r2SCANh gives CF₁₀Hf₃N₂ in C2/m a computed energy gap of 4.78 eV.

HSE06 hybrid DFT gives CF₂Sc₂ in P-3m1 a computed energy gap of 1.85 eV.

HSE06 with spin-orbit coupling gives 2H-GeSi a computed energy gap of 0.89 eV. When Si0.5Ge0.5 (alloy, amorphous) is measured, the optical gap is 1.43 eV (film, hydrogenated a-Si,Ge:H, about 50 at.% Ge, magnetron sputtered, Tauc plot).

r2SCAN+rVV10 predicts that BeSiS3 in C2221 has a computed energy gap of 3.03 eV.

HSE06 hybrid DFT predicts that Tl3InTe4 in I-42m has a computed energy gap of 0.34 eV.

HSE06 hybrid DFT gives SnGeTe2 in R3m a computed energy gap of 0.50 eV.

HSE06 hybrid DFT gives As₂Mg₂Se₃Te₂ in P-3m1 a computed energy gap of 1.29 eV.

r2SCAN+U gives CsO₃V in Pbcm a computed energy gap of 3.53 eV. When CsO3V (Pbcm) is measured, the optical gap is 3.4 eV (approximate absorption edge).

r2SCANh predicts that NNbO₂Sr in Ima2 has a computed energy gap of 1.40 eV. Measurements on NNbO2Sr (alloy, I4/mcm) find a band gap of 1.9 eV (optical absorption edge).

HSE06 hybrid DFT gives orthorhombic antiperovskite Ca₃OSi in Pnma a computed energy gap of 0.61 eV. As measured, it has a band gap of 0.87 eV (powder, diffuse reflectance).

HSEsol predicts that RhSiTe in Pbca has a computed energy gap of 0.65 eV.

r2SCAN meta-GGA predicts that CdLu₂O₄ in Fd-3m has a computed energy gap of 2.53 eV.